Calculated properties

| Formula | Space group | Theory | Remark | Calculated VBM–CBM gap [eV] | lab value |
|---|---|---|---|---|---|
| FrEuMo2O8 | P-3m1 | HSE06 | - | 3.8 | - |
| ordered In0.25Ga0.75N | Cm | GW (G0W0@r2SCAN) | - | 2.3 | In0.25Ga0.75N (alloy, P63mc): band gap 2.55 eV (film, 105 nm, 295 K, optical transmission) |
| ScMn2Ba3O9 | P-3m1 | HSE06 | - | 0.0 | - |
| rhombohedral bismuth triiodide | - | HSE06 | - | 3.1 | band gap 1.67 eV |
| Sr3LaAl8 | R3m | r²SCAN | - | 0.0 | - |
| MoBeF5 | C2/c | HSE06 | - | 4.3 | - |
| SrSbF | P21/m | HSE06 | - | 0.0 | - |
| FeTiO4 | I-4m2 | HSE06 | - | 0.0 | - |
| Gd4OsCl4 | C2/c | HSE06 | - | 1.1 | - |
| Hf3Se4 | C2/m | HSE06 | - | 0.0 | - |
| NpAuAg2Cl8 | P-1 | HSE06 | - | 1.6 | - |
| Ga4Ba9 | I4/m | r²SCAN | - | 0.0 | - |
| DyKP4O12 | C2/c | HSE06 | 4f levels left out | 7.5 | - |
| MnFeGaO4 | Imma | HSE06 | - | 2.2 | - |
| RbCsSiO3 | C2/m | r²SCAN | - | 4.6 | - |
| EuCuOSe | P4/nmm | HSE06 | - | 0.0 | - |
| TlS | R-3m | r2SCAN+rVV10 | - | 0.0 | optical gap 1.0 eV (TlS II, α-NaFeO2 type, 298 K, high-pressure phase retained at ambient pressure, uncertainty 0.1 eV, optical absorption) |
| AuAgPd4 | P2/c | r²SCAN | - | 0.0 | - |
| VTi3Se6 | R-3 | HSE06 | - | 0.5 | - |
| Rb2CaSe2O6 | R-3m | r2SCAN+rVV10 | - | 4.1 | - |
| Ir2ZrHfAs2 | Pm | HSE06 | - | 0.6 | - |
| K2MgMnF6 | P4/mmm | HSE06 | - | 5.6 | - |
| CrSrTlF6 | Imma | HSE06 | - | 4.4 | - |
| LiLaTh2N4 | Cmcm | HSE06 | - | 1.6 | - |